Calculated properties

With DFT (PBEsol), we obtain for cubic hafnium oxide (No. 205) a longitudinal speed of sound in a polycrystal of 6.228 km/s, a transverse speed of sound in a polycrystal of 3.224 km/s and an elastic Debye temperature of 479.9 K. When HfO2 (P21/c) is measured, the Debye temperature is 484 K (polycrystal, from elastic constants, from sonic-resonance elastic moduli).